Calculated properties

With DFT (r2SCAN), we obtain for BaCoSbH$_2$ (space group No. 194) a volume of 17 Å³ per atom.

With DFT (r2SCAN), we obtain for the (10$\bar{1}$0) surface of SrZn$_2$N$_2$ (space group No. 164) a surface energy of 0.9 J/m².

Calculations on RbCu$_2$S$_3$ (space group No. 63) with hybrid DFT (HSE06) yield a theoretical band gap of 0.0 eV.

With hybrid DFT (HSE06), we obtain for Bi$_2$CoFeO$_6$ (space group No. 8) a net moment of 0.0 μB per atom.

With r²SCAN+rVV10, we obtain for Ag$_2$I$_3$Br (space group No. 2) a net moment of 0.0 μB per atom.

Calculations on MnGaAl (space group No. 129) with DFT (r2SCAN) yield a density of 5.64 g/cm³, an energy above competing phases of 51 meV/atom, a cohesive energy of 3.40 eV/atom and a states at Fermi level of 0.35 per eV per atom.

Calculations on Ca$_3$Si$_4$P$_6$ (space group No. 11) with DD-r²SCANH yield a theoretical band gap of 1.1 eV.

In experiments on Sc2(SeO3)2(SeO4) (P21/c), the volume is 14.50 Å³/atom (298 K, diffraction). With r²SCAN+rVV10, we obtain for Sc2(SeO3)2(SeO4) (space group P21/c) a volume of 14 Å³ per atom.

Calculations on ε-Zn(OH)$_2$ with hybrid DFT (HSE06) yield a theoretical least direct gap of 4.93 eV.

Calculations on MgMoN$_2$ (space group No. 166) with DFT (r2SCAN) yield a net moment of 0.0 μB per atom.

With DFT (r2SCAN), we obtain for Nb3H2 (space group C2/m) a density of 7.81 g/cm³, an energy above competing phases of 12 meV/atom, a cohesive energy of 5.02 eV/atom and a states at Fermi level of 0.40 per eV per atom.

Experiment gives AgAlO2 (P63/mmc) a volume of 11.09 Å³/atom (diffraction). Calculations on 2H delafossite AgAlO$_2$ with DFT (r2SCAN) yield a volume of 11 Å³ per atom.

Calculations on BeCdGe$_2$As$_4$ (space group No. 82) with a fit to the RPA's screening (on r²SCAN's bands) yield an inverse range of the screening of 1.21 Å⁻¹.

With DFT (r2SCAN), we obtain for Ti$_3$Mn$_2$Rh (space group No. 123) a density of 7.22 g/cm³, an energy above competing phases of 11 meV/atom, a cohesive energy of 4.74 eV/atom and a states at Fermi level of 0.45 per eV per atom.

Calculations on Hf$_3$Te$_4$ (space group No. 176) with DFT (r2SCAN) yield an energy of formation of -0.9 eV per atom.

With r²SCAN+rVV10, we obtain for the (100) surface of P$_2$O$_3$F$_4$ (space group No. 63) a surface energy of 0.1 J/m².

Calculations on the (010) surface of ZrSnO$_4$ (space group No. 65) with DFT (r2SCAN) yield a surface energy of 1.3 J/m².

Calculations on NiSn$_2$ (space group No. 225) with DFT (r2SCAN) yield a bulk modulus of 94 GPa.

With hybrid DFT (HSE06), we obtain for InGaAsP (space group Cc) a theoretical band gap of 1.4 eV.

Calculations on VFe$_3$Si$_2$ (space group No. 164) with DFT (r2SCAN) yield a net moment of 0.0 μB per atom.

With r²SCAN+rVV10, we obtain for Bi$_3$Se$_2$S$_2$ (space group No. 12) an energy of formation of -0.3 eV per atom.

With DFT (PBEsol), we obtain for CaMn$_4$Al$_8$ (space group No. 139) a volume of 15 Å³ per atom.

With DFT (r2SCAN), we obtain for BaMg$_2$Al$_2$N$_4$ (space group No. 8) a volume of 13 Å³ per atom.

With r²SCAN+rVV10, we obtain for Zn$_5$TeSe$_4$ (space group No. 119) a shear modulus of 29 GPa and a Young's modulus of 75 GPa.

With the RPA on formation and cohesion (on r²SCAN's orbitals), we obtain for YRh$_2$Si$_2$ (space group No. 139) a cohesive energy by the RPA of 6.01 eV per atom and a formation energy by the RPA of -1.109 eV per atom.

Calculations on Zr$_2$V$_2$C$_3$ (space group No. 166) with DFT (r2SCAN) yield an energy of formation of -0.7 eV per atom.

With hybrid DFT (HSE06), we obtain for Ga$_3$AlP$_4$ (space group No. 121) a theoretical band gap of 2.3 eV.

With r²SCAN+rVV10, we obtain for Ba$_5$Bi$_3$O (space group No. 140) a largest atomic moment of 0.22 μB, a magnetisation of 0.00 T and a lead of parallel spins over the best other order of -7 meV per magnetic atom.

Calculations on the (211) surface of LiZnP (space group F-43m) with r²SCAN+rVV10 yield a surface energy of 1.0 J/m².

With r²SCAN+rVV10, we obtain for CaIn$_2$As$_2$ (space group No. 194) an energy of formation of -0.8 eV per atom.

With DFT (r2SCAN), we obtain for Ti$_2$CN (space group No. 123) an energy of formation of -1.5 eV per atom.

With r²SCAN+D4, we obtain for P4O6S4 (space group I-4c2) a density of 2.15 g/cm³ and an energy above competing phases of 27 meV/atom.